TiPtZn2 in F-43m
functional: HSE06
theoretical band gap: 0.00 eV

PbBeGeO₄ in No. 8
functional: r2SCAN
theoretical band gap: 4.39 eV

arsenic in No. 59
functional: r2SCAN
theoretical band gap: 0.00 eV
lab value: As (Cmce): band gap = 0.29 eV (quoted from a scanning tunnelling study)

BaSmMn2O5 in P4/nmm
functional: HSE06
remark: 4f levels left out
theoretical band gap: 1.34 eV

eta-aluminum fluoride
functional: HSE06
theoretical band gap: 10.37 eV
lab value: AlF3 (R-3c): band gap = 11.0 eV (approximate value)

Li₂Zn₃Al₃ in No. 216
functional: HSE06
theoretical band gap: 0.00 eV

TlBiTe2 in P63/mmc
functional: r²SCAN+rVV10
theoretical band gap: 0.78 eV

Li₂PbGeO₄ in No. 121
functional: HSE06
theoretical band gap: 3.95 eV

Ac2ThO4Br2 in I4/mmm
functional: HSE06
theoretical band gap: 5.61 eV

MnNiAs in No. 160
functional: r2SCAN
theoretical band gap: 0.00 eV

Cs₂MgGe₄ in No. 216
functional: HSE06
theoretical band gap: 1.68 eV

MnBr in C2/m
functional: r²SCAN+U
theoretical band gap: 0.67 eV

Sc₂PtSn in No. 31
functional: r2SCAN
theoretical band gap: 0.00 eV

Tl2SnSe2 in P-3m1
functional: r²SCAN+rVV10
theoretical band gap: 0.00 eV

Cu2SiSe3 in Cc
functional: HSE06
theoretical band gap: 1.48 eV

LiScBr₂ in No. 194
functional: r2SCAN
theoretical band gap: 0.30 eV

Sr₂Ru₂O₇ in No. 227
functional: r2SCAN
theoretical band gap: 0.00 eV

RbNa₃Pt₂C₄ in No. 164
functional: r²SCAN+rVV10
theoretical band gap: 0.31 eV

silver copper sulfide in No. 63
functional: HSE06
theoretical band gap: 1.11 eV
lab value: AgCuS (room-temperature orthorhombic (beta), Cmc21): band gap = 1.25 eV (powder, 300 K, diffuse reflectance)

Hg4CdO5 in Imm2
functional: DD-r²SCANH with spin-orbit coupling
theoretical band gap: 2.27 eV

Na₃O(N₃) in No. 166
functional: r²SCANh
theoretical band gap: 3.73 eV

RbBaCuC₄ in No. 160
functional: HSE06
theoretical band gap: 3.79 eV

Ba₂IrH₅ in No. 9
functional: HSE06
theoretical band gap: 1.01 eV

NaMn₂AlO₆ in No. 12
functional: r²SCAN+rVV10
theoretical band gap: 2.81 eV

lithium fluoride in No. 225
functional: an optimally tuned hybrid
theoretical band gap: 15.39 eV
lab value: band gap = 13.6 eV (direct)

CaCuAs in No. 194
functional: r²SCAN+rVV10
theoretical band gap: 0.00 eV

LiHoS2 in R-3m
functional: HSE06
remark: 4f levels left out
theoretical band gap: 2.74 eV

Mg(OH)₂·H₂O in No. 1
functional: r²SCAN+D3
theoretical band gap: 5.00 eV

MgAuAs in P63mc
functional: r2SCAN
theoretical band gap: 0.00 eV

scandium(III) sulfide in No. 62
functional: r2SCAN
theoretical band gap: 0.62 eV
lab value: Sc2S3 (Fddd): band gap = 2.8 eV

Sc₃Pt₅ in No. 123
functional: PBE
theoretical band gap: 0.00 eV

Rb₂MgSiS₄ in No. 5
functional: DD-r²SCANH with spin-orbit coupling
theoretical band gap: 5.65 eV